DFT results

Crystal	Space group	Method	Result	measured
B2 TiCo	Pm-3m	rVV10	lattice constant a 2.994 Å	a = 2.986 Å (CsCl type)
stibnite Sb2S3	Pnma	revTPSS	lattice constant a 11.589 Å; lattice constant b 3.835 Å; lattice constant c 11.209 Å	a = 11.284, b = 3.822, c = 11.203 Å (diffraction, on the paper's own axes)